| compound | symmetry | system | method | remark | result | measured |
|---|---|---|---|---|---|---|
| C | - | N at a substitutional site in a sheet, 12.5% N-doped | PBEsol | doubtful | work function 3.37 eV | - |
| hexagonal RbPb2AsBr2 (11-20) surface | P-6m2 | d_slab = 4.3 Å | HSEsol | - | electron affinity 2.92 eV | - |
| cubic TiNbCo4 | F-43m | W replacing Nb, substituted fraction x = 1/4 | LAK | - | density of states within about 0.4 eV of the Fermi level 1.010 states/eV per atom; spin polarisation near the Fermi level -16.49 %; largest spin moment on one atom 1.736 μB | - |
| trigonal CoNi2Al3 | P-3m1 | - | EAM (force field) | - | volume 11.5 Å³/atom | - |
| monoclinic ordered Ga0.75Al0.25As0.5P0.25Sb0.25 | Pm | - | PW91 | - | energy of mixing from Ga3AlAs3Sb and Ga3AlP3Sb in the Pmm2 structure 6.130 meV/atom | - |
| hexagonal CrMo3C2N2 | P-6m2 | - | PBE | doubtful: it includes the strain energy of another functional's geometry | formation energy -0.24 eV/atom | - |
| rock-salt MgO (1 1 0) surface | - | d_slab = 10.4 Å | PBEsol | doubtful: it includes the strain energy of another functional's geometry | surface energy 2.36 J/m2 | MgO (Fm-3m): mean surface energy 1 J/m² (298 K) |
| monoclinic ordered In0.5Al0.375Ga0.125S0.5Se0.5 | Pm | - | r2SCAN+D4 | - | hole mass (harmonic mean over directions) 0.392 m_e | - |
| trigonal ordered CdSe0.5Te0.5 (11-20) surface | P3m1 | d_slab = 8.9 Å | PBE | - | electron affinity 3.99 eV | - |
| cubic PdAu (1 1 0) surface | Pm-3m | d_slab = 9.1 Å | rev-vdW-DF2 | - | work function 5.58 eV | - |
| CaLi2 | - | (10-10) film, about 11 Å thick | PBEsol | - | work function 2.85 eV | - |
| ferroelectric LiTaO3 | R3c | - | PBE | - | volume 10.8 Å³/atom | volume 10.57 Å³/atom (293 K, diffraction) |
| HfSSe | P3m1 | sheet, 5 layers | HSE06@PBE | - | ionization potential 6.11 eV | - |
| Fe2CoNi | P4/mmm | (110) surface, 6.2 Å film | LDA | - | density of states within about 0.2 eV of the Fermi level 1.018 states/eV per atom; spin polarisation near the Fermi level -61.64 %; largest spin moment on one atom 2.887 μB | - |
| CuAl7 | C2/m | neutral Al vacancy (site 3 of 4), 24-atom cell | r2SCAN | - | mean outward shift of the defect site's first shell of neighbours -0.032 Å; largest shift of a host atom 0.214 Å | - |
| trigonal Sn2GeSi9 | P31m | - | PBE | - | energy of mixing from SnSi3 and GeSi3 in the P3m1 structure -2.249 meV/atom | - |
| rhombohedral PbSi3GeC5 | R3m | - | PET-OMat-S (machine-learned potential) | - | bulk modulus 163 GPa | - |
| θ-Al2O3 | C2/m | (001) surface, 5.5 Å film | PBE | - | surface energy 0.91 J/m2 | Al2O3 (phase not stated): mean surface energy 0.905 J/m² (polycrystal) |
| rock-salt HfN | Fm-3m | S substituting for N, 1 in 27 | PBE | - | density of states within about 0.4 eV of the Fermi level 0.302 states/eV per atom | - |
| triclinic TaNbTiVSe8 | P-1 | - | vdW-DF-C09 | - | magnetic moment 0.17 μB/atom | - |
| TaNbCN | Pmm2 | O substituting for N, 12.5% O | r2SCAN | - | density of states within about 0.4 eV of the Fermi level 0.471 states/eV per atom | - |
| Pb2ZrTiO6 | Amm2 | (010) surface, 8.0 Å film | HSEsol | - | ionization potential 6.21 eV | - |
| rhombohedral ordered LiTa0.5Nb0.5O3 | R3 | neutral missing Li atom (site 1 of 2), periodic cell with 40 atoms | BLYP | - | calculated widest gap near the Fermi level 3.309 eV; calculated gap between filled and empty levels 0.000 eV | - |
| monoclinic Y2Sc2InN5 | C2/m | - | PET-OMat-S (machine-learned potential) | - | shear modulus (Hill average) 106.0 GPa; Young's modulus (Hill average) 262.0 GPa | - |
| rhombohedral CuCrS2 | R3m | As replacing S (4-fold site), substituted fraction x = 1/14 | PBEsol | doubtful: the moment doesn't fit the electron count, so bands are partly filled on this k-mesh | net spin moment of the cell 20.14 μB; largest spin moment on one atom 2.796 μB | - |
| ThAl4C4 | I4/m | neutral Th-on-Al antisite, 27-atom cell, from the pure elements | PET-OMat-S (machine-learned potential) | - | formation energy 1.90 eV | - |
| orthorhombic NiSi (1 0 0) surface | Pnma | d_slab = 5.1 Å | PBE | doubtful: it includes the strain energy of another functional's geometry | surface energy 2.19 J/m2 | - |
| TaMo4 | I4/m | - | LDA | - | lattice constant a 7.026 Å; lattice constant c 3.141 Å; density 12.10 g/cm³; mean distance to the nearest neighbour 2.709 Å; shortest distance between two atoms 2.702 Å | - |
| ZrS2 | - | two-dimensional (2D) nanosheet, with +1% equibiaxial strain applied in the sheet plane | HSE06 | - | ionization potential 7.10 eV | - |
| orthorhombic Ge2Si | Imma | neutral Ge on the Si site, periodic cell with 30 atoms | PBEsol | - | mean outward shift of the defect site's first shell of neighbours 0.041 Å; largest shift of a host atom 0.041 Å | - |
| beta-Ga2O3 | C2/m | (001) surface, 11.3 Å film | HSE06@PBE | - | electron affinity 5.32 eV | Ga2O3 (C2/m): electron affinity 4 eV |
| rhombohedral Na3GdBr6 | R3 | neutral missing Na atom (site 1 of 3), periodic cell with 30 atoms | PBE | - | mean outward shift of the defect site's first shell of neighbours 0.082 Å; largest shift of a host atom 0.173 Å | - |